Computed values

When OsAsTe (space group P21/c, no. 14) is calculated with hybrid DFT (HSE06), the calculated energy band gap is 1.71 eV.

When Ru7B3 (space group P63mc, no. 186) is calculated with DFT-PBE, the calculated energy band gap is 0.00 eV. In experiments on it, the band gap is 0 eV (a metal, no gap).

We ran HSEsol on Tl2ZnSnSe4 (space group I-4, no. 82) and found that its calculated energy band gap is 2.15 eV.

When Rb2PbO2F2 (space group Pbam, no. 55) is calculated with hybrid DFT (HSE06), the calculated energy band gap is 2.58 eV.

We ran hybrid DFT (HSE06) on K2TeI6 (space group P21/c, no. 14) and found that its calculated energy band gap is 2.18 eV. Experimentally, K2TeI6 (P21/c) has an optical gap of 1.38 eV (optical).

When TiO2 (space group P42/nmc) is calculated with hybrid DFT (HSE06), the calculated energy band gap is 4.06 eV. When TiO2 (anatase, I41/amd) is measured, the band gap is 3.23 eV.

When ScInSe2 (space group R-3m, no. 166) is calculated with hybrid DFT (HSE06), the calculated energy band gap is 0.48 eV.

When SrCd2P2 (space group P-3m1, no. 164) is calculated with HSEsol, the calculated energy band gap is 1.51 eV. Experimentally, it has a band gap of 1.29 eV (a direct gap, at 298 K, by photoluminescence, on a powder).